rhombohedral HNiOCl(010) slab (space group R3m), 8.1 Å film
functional: PBEsol
remark: doubtful: the result may have an error that comes from the set-up or the analysis
maximum site-projected spin moment: 1.540 μ_B

orthorhombic Fe4Co3PtNi2(010) slab (space group Amm2), 5.4 Å film
functional: PBEsol
maximum site-projected spin moment: 2.944 μ_B

A-type Y2O3 (space group P-3m1), P-for-O substitution (6-fold site), 1 in 18
functional: BLYP
remark: doubtful: differences from other cells or methods may come from unequal k-meshes, smearings or other settings
maximum site-projected spin moment: 0.628 μ_B

rhombohedral BaMoF6 (space group R-3m)
functional: PBEsol
maximum site-projected spin moment: 1.226 μ_B

hexagonal Nb2FeGa3(10-10) slab (space group P6_3/mmc), 8.7 Å film
functional: PBEsol
remark: doubtful
maximum site-projected spin moment: 0.000 μ_B
near-EF spin polarization: -9.77 %

Ca2MnI6 (space group P-31m), sheet, 1 layer
functional: HSE06
maximum site-projected spin moment: 4.554 μ_B

BaCo2N2, (101) film, about 8 Å thick (on the ordered crystal's own axes), with Cu for the outermost Co
functional: HISS
maximum site-projected spin moment: 1.877 μ_B

NaCuMnSe2 (space group Cm)
functional: PBEsol
maximum site-projected spin moment: 3.896 μ_B

NiWO4 (space group P2/c)
functional: PBEsol
maximum site-projected spin moment: 1.506 μ_B
experiment: ordered moment 2.25 μB (for Ni, by neutron diffraction, on a single crystal)

Rb2MnHgCl6 (space group I4/mmm)
functional: optPBE-vdW
remark: not the ground state
maximum site-projected spin moment: 4.299 μ_B

triclinic CuNb2O6(100) slab (space group P-1), 7.3 Å film
functional: r2SCAN+D3(BJ)
remark: not the ground state
maximum site-projected spin moment: 0.683 μ_B

trigonal Zr2TiVS8 (space group P-3m1)
functional: r2SCAN
maximum site-projected spin moment: 1.331 μ_B

tetragonal AgCuAsO4 (space group I-4)
functional: mBEEF
maximum site-projected spin moment: 0.669 μ_B

orthorhombic MnAlSi(010) slab (space group Pnma), 9.1 Å film
functional: r2SCAN
remark: doubtful
maximum site-projected spin moment: 3.320 μ_B

trigonal Fe2Co3Ge (space group P-3m1)
functional: LDA
maximum site-projected spin moment: 2.634 μ_B

cubic Gd3Cu3Sb4 (space group I-43d), neutral Sb-on-Cu antisite, 40-atom cell
functional: HSE06
maximum site-projected spin moment: 6.908 μ_B

triclinic MgFePO5 (space group P1)
functional: r2SCAN
maximum site-projected spin moment: 3.886 μ_B

monoclinic SrMnF5 (space group C2/c)
functional: r2SCAN+rVV10
remark: not the ground state
maximum site-projected spin moment: 3.408 μ_B

rhombohedral KGdTe2 (space group R-3m), neutral K vacancy, 28-atom cell
functional: HSE06
maximum site-projected spin moment: 6.887 μ_B

rhombohedral RbCrF6(11-20) slab (space group R-3), 11.3 Å film
functional: rMS-RPBEl
maximum site-projected spin moment: 0.985 μ_B

RuTlF6 (space group R-3m), (11-20) surface, 11.5 Å film
functional: LDA
maximum site-projected spin moment: 1.924 μ_B

rhombohedral Ca4IrO6 (space group R-3c)
functional: LDA
maximum site-projected spin moment: 0.532 μ_B
experiment: ordered moment 0.42 μB (for Ir, taking the moments' arrangement from a calculation, at 4 K, by neutron diffraction, on a powder)

orthorhombic CuGeO3 (space group Pmma)
functional: HSE12
remark: not the ground state
maximum site-projected spin moment: 0.802 μ_B

K2NiPbN6O12 (space group Fm-3)
functional: TASK
maximum site-projected spin moment: 1.483 μ_B

triclinic Cu4NiSi2S7 (space group P1)
functional: HSE06
maximum site-projected spin moment: 1.456 μ_B

wurtzite BeO, Rh-for-Be substitution, 1 in 18
functional: PBEsol
remark: doubtful: two programs disagree under PBEsol
maximum site-projected spin moment: 1.977 μ_B

FeCoPtNi (space group I-4m2)
functional: HSE06
maximum site-projected spin moment: 3.409 μ_B

tetragonal Mg3MnO4(100) slab (space group I4/mmm), 6.4 Å film
functional: HSE12
remark: not the ground state
maximum site-projected spin moment: 4.397 μ_B

LuMnO3 (space group Pnma)
functional: TASK
maximum site-projected spin moment: 3.850 μ_B
experiment: ordered moment 3.37 μB (for Mn, 8 K, neutron powder diffraction)

triclinic CrGe2F6 (space group P-1)
functional: BEEF-vdW
maximum site-projected spin moment: 3.723 μ_B

cubic NaCrF6 (space group Fm-3m)
functional: HSE12s
maximum site-projected spin moment: 1.050 μ_B

tetragonal MnCo2Ga3(110) slab (space group P4/mmm), 5.9 Å film
functional: HSEsol
maximum site-projected spin moment: 4.089 μ_B